Computed values

DFT (r2SCAN) predicts that cubic francium potassium yttrium fluoride Fr2KYF6 (#225) has a ΔE_hull of 0.0 meV atom⁻¹, a crystal density of 5.32 g/cm³ and a heat of formation with spin-orbit effects included of -3.571 eV atom⁻¹.
r²SCAN+rVV10 gives triclinic C10H8N2S (#2) a V/N of 10.0 A^3/atom. Experiment gives it a volume of 10.49 Å³/atom (120 K, diffraction).